First-principles data

Formula & Space group & System & Theory & Remark & Result & measured \\
\hline
AgSbS & C2/m & at 4.5 GPa & HSEsol & - & volume 21.1 Å³/atom & - \\
SbI3Br2Cl6 & P-1 & at 1.5 GPa & r²SCAN+D3(BJ) & - & longest distance from Br to its first shell of neighbours 2.498 Å; change in volume -10.92 % & - \\
HfSnS3Te & P3m1 & - & rVV10 & - & formation energy -0.92 eV/atom & - \\
InOSe2Y & P4/nmm, No. 129 & - & r²SCAN & doubtful & electron effective mass 0.23 m_e & - \\
delta-AuSn & - & - & r²SCAN-L & doubtful: it includes the strain energy of another functional's geometry & formation energy -0.09 eV/atom & formation enthalpy -31 kJ/mol (nickel arsenide structure) \\
GeO4Ti & I-4m2, No. 119 & biaxial ε∥ = -3%, (001) plane & HSE06 & - & calculated band gap 4.35 eV & - \\
Ca2GaInN2 & P4mm, No. 99 & - & LDA & without LO-TO splitting & highest zone-center phonon 710 cm-1 & - \\
P2Rh2Sr & P3221, No. 154 & - & PBEsol+DMFT & - & largest lasting moment of a d shell in the paramagnet 0.000 μB; largest instantaneous moment of a d shell 1.164 μB & - \\
Pd2CuAl4 & P4/mmm & - & PET-MAD-S 1.6 (machine-learned potential) & - & bulk modulus 125 GPa & - \\
Al2LaPt2 & I4/mmm, No. 139 & - & HSE06 & doubtful: it includes the strain energy of another functional's geometry & formation energy -1.25 eV/atom & - \\
4H-zinc sulphide & P63mc, No. 186 & at a pressure of 2.5 GPa & r²SCAN & - & volume 19.0 Å³/atom & ZnS (4-layer polytype, P63mc) at ambient pressure: volume 19.81 Å³/atom (diffraction) \\
SSb4Se2 & R-3m, No. 166 & at a pressure of 1.5 GPa & LDA & - & lowest optical phonon at the zone centre (negative if imaginary) 46.40 cm⁻¹ & - \\